{"compound": "FeGe(OH)6", "space_group": "P1", "method": "DFT (PBEsol)", "computed lowest direct bandgap [eV]": 0.07}
{"compound": "AlB2-type TiB2", "space_group": "P6/mmm", "lab value": "bulk modulus = 260 GPa (powder, high-pressure X-ray diffraction)", "method": "optB88-vdW", "bulk modulus [GPa]": 251}
{"compound": "C15 NbCo2", "space_group": "Fd-3m", "method": "RPBE", "net magnetization [Bohr magnetons per atom]": 0.23}
{"compound": "B1 lithium hydride", "lab value": "highest zone-centre phonon = 592 cm⁻¹ (zone-centre TO phonon)", "method": "RPBE", "remark": "without LO-TO splitting", "highest-frequency Γ mode without LO–TO splitting [cm-1]": 551}
{"compound": "Nd3Ga3Ge2O10S3", "space_group": "P-62c", "method": "LAK", "remark": "4f levels left out", "computed band gap [eV]": 3.90}
{"compound": "D022 VNi3", "space_group": "I4/mmm", "method": "PBE+D3", "ΔH_f [eV per atom]": -0.26}
{"compound": "xenotime terbium(III) phosphate", "method": "optB88-vdW", "elastic stiffness coefficient c33 [GPa]": 359, "elastic stiffness coefficient c44 [GPa]": 71.6, "elastic stiffness coefficient c66 [GPa]": 15.4}
{"compound": "parascandolaite (potassium trifluoromagnesate)", "lab value": "electronic permittivity = 1.85 (single crystal, infrared reflectivity at room temperature)", "method": "HSEsol", "electronic contribution to the dielectric constant": 2.01}
{"compound": "lithium tetrahydridoborate (LiBH4)", "space_group": "Pnma", "method": "B3LYP", "computed lowest direct bandgap [eV]": 8.77}
{"compound": "Cu3CdTi4O12", "space_group": "Im-3", "method": "HSEsol", "computed lowest direct bandgap [eV]": 3.28}
{"compound": "ferrous aluminate (FeAl2O4)", "space_group": "Fd-3m", "lab value": "C44 = 133.5 GPa (single crystal, MHz ultrasonics)", "method": "B3LYP", "elastic stiffness coefficient c33 [GPa]": 267, "elastic stiffness coefficient c44 [GPa]": 126, "elastic stiffness coefficient c66 [GPa]": 126}
{"compound": "copper iron diselenide (CuFeSe2)", "space_group": "P-42m", "system": "at the r2SCAN geometry", "method": "HISS", "computed band gap [eV]": 1.77}
{"compound": "CeCu2Si2", "space_group": "I4/mmm", "method": "r2SCAN+D3", "elastic stiffness coefficient c33 [GPa]": 206, "elastic stiffness coefficient c44 [GPa]": 96.3, "elastic stiffness coefficient c66 [GPa]": 72.6}
{"compound": "SmBiW2O9", "space_group": "Pnma", "lab value": "volume = 14.09 Å³/atom (293 K, diffraction)", "method": "revTPSS", "volume per atom [Å^3/atom]": 14.3}
{"compound": "CsHoZnTe3", "space_group": "Cmcm", "lab value": "a = 4.376, b = 16.721, c = 11.582 Å (153 K, X-ray diffraction, on the paper's own axes)", "method": "HSEsol", "unit-cell edge length a [angstrom]": 4.350, "unit-cell edge length b [angstrom]": 16.830, "c [angstrom]": 11.496}
{"compound": "SnP2S6", "space_group": "R3", "method": "HSE06, corrected for spin-orbit coupling", "ΔH_f [eV per atom]": -0.33}
{"compound": "CuNb3O8", "space_group": "P21/c", "lab value": "smallest direct gap = 1.45 eV (powder, optical absorption edge)", "method": "HSE06+D3", "computed lowest direct bandgap [eV]": 2.05}
{"compound": "titanium(III) nitride (TiN)", "method": "r2SCAN+D4", "TO phonon wavenumber at the Brillouin zone centre [cm-1]": 530}
{"compound": "SrMn2As2", "space_group": "P-3m1", "method": "vdW-DF3-opt2", "volume per atom [Å^3/atom]": 21.7}
{"compound": "Y-124 (Y124)", "lab value": "a = 3.842, c = 27.235 Å (orthorhombic Y124, Ammm, ceramic, Ammm setting, X-ray diffraction, on the paper's own axes)", "method": "DFT (PBEsol)", "unit-cell edge length a [angstrom]": 3.836, "unit-cell edge length b [angstrom]": 26.833, "c [angstrom]": 3.832}
{"compound": "SrHI3O9", "space_group": "P21/c", "method": "revTPSS", "volume per atom [Å^3/atom]": 15.1}
{"compound": "thenardite-type cadmium orthosilicate", "method": "DFT (PBE)", "shear modulus (isotropic average) [GPa]": 38.6, "Young's modulus of a randomly oriented polycrystal [GPa]": 104, "isotropic Poisson's ratio": 0.341, "elastic stiffness coefficient c11 [GPa]": 158, "elastic stiffness coefficient c12 [GPa]": 53.9, "elastic stiffness coefficient c13 [GPa]": 120}
{"compound": "chalcopyrite copper gallium ditelluride", "system": "at the r2SCAN+rVV10 geometry", "lab value": "band gap = 1.23 eV (chalcopyrite)", "method": "B3LYP", "computed lowest direct bandgap [eV]": 1.57}
{"compound": "tephroite (dimanganese silicate)", "lab value": "volume = 11.62 Å³/atom (diffraction)", "method": "MS2", "volume per atom [Å^3/atom]": 11.5}